Calculated properties

optB88-vdW predicts that MnBr2 (P-3m1) has a volume of 26.6 Å³ per atom.
DFT-PBE gives Cs3Bi2I6Cl3 (P-3m1) a volume of 45.4 Å³ per atom.
DFT-PBE predicts that Ni₃TeO₆ (R3) has a volume of 10.7 Å³ per atom. As measured, it has a volume of 10.37 Å³/atom (292 K, diffraction).
DFT-PBEsol gives CaFeSi₂O₆ (C2/c) a volume of 11.0 Å³ per atom. Experiment gives it a volume of 11.27 Å³/atom (298 K, diffraction).